DFT results

Compound & Symmetry & System & Theory & Result & experiment \\
\hline
Mo$_9$Ta$_2$ & P$\bar{1}$ & (100) surface plane, 15.5 Å film & PBEsol & density of states within about 0.2 eV of the Fermi level 0.759 states/eV per atom & - \\
CHfN$_2$Nb$_3$ & Imm2 & (100) surface plane, 11.0 Å film & r2SCAN & work function 3.1 eV & - \\
Ge$_2$InPd$_7$ & Fmmm & Si$_\text{Ge}$ defect, 1 in 6 & r2SCAN & substitution energy -0.6 eV & - \\
CoGaRuV & F$\bar{4}$3m & (110) surface plane, 8.2 Å film & LDA & magnetic moment 0.0 μB/atom & - \\
Sc2Ti2Sn2O & I4/mmm & F substituting for O, 1 in 5 & PBEsol+DMFT & largest lasting moment of a d shell in the paramagnet 0.464 μB; largest instantaneous moment of a d shell 1.680 μB & - \\
FeGa2Al6 & P-62m & (10-10) surface, 6.1 Å film & PBEsol & surface energy 1.0 J/m2 & - \\
BaPPd & I4$_1$md & (100) surface plane, 6.6 Å film & r2SCAN & calculated band gap 0.0 eV & - \\
MgFeF4 & C2/c & O substituting for F (next to 1 Fe and 2 Mg), 1 in 16 & PBEsol & net spin moment of the cell 17 μB; largest spin moment on one atom 3.642 μB & - \\
O$_3$SnZr & R$\bar{3}$ & - & HSE06 & calculated widest gap near the Fermi level 2.941 eV; calculated gap between filled and empty levels 2.941 eV & - \\
InSbSe$_3$ & Pnma & - & HISS & calculated band gap 1.7 eV & band gap = 0.92 eV (optical measurement) \\
Mo$_5$V$_4$ & I4/mmm & (100) surface plane, 9.1 Å film & r2SCAN+SOC & surface energy 3.5 J/m2 & - \\
Al$_2$CaTe$_4$ & Cccm & As$_\text{Te}$ defect (site 2 of 2), 1 in 16 & SevenNet-l3i5 (machine-learned potential) & substitution energy 0.7 eV & - \\
Al$_3$Nb$_5$ & I4/mcm & (101) surface plane, 11.3 Å film & r2SCAN+D3(BJ)-ATM & density of states within about 0.2 eV of the Fermi level 0.822 states/eV per atom & - \\
AlPt$_7$ & Fm$\bar{3}$m & V$_\text{Pt}^{0}$ defect (next to 2 Al and 10 Pt), 32-atom cell & SOGGA & density of states within about 0.4 eV of the Fermi level 0.957 states/eV per atom & - \\
Al$_2$Ge$_2$O$_7$ & P2$_1$/c & (010) surface plane, 9.6 Å film & MACE-MPA-0 (machine-learned potential) & surface energy 1.0 J/m2 & - \\
AuPt & P4/nmm & - & HISS & density of states within about 0.4 eV of the Fermi level 0.459 states/eV per atom & - \\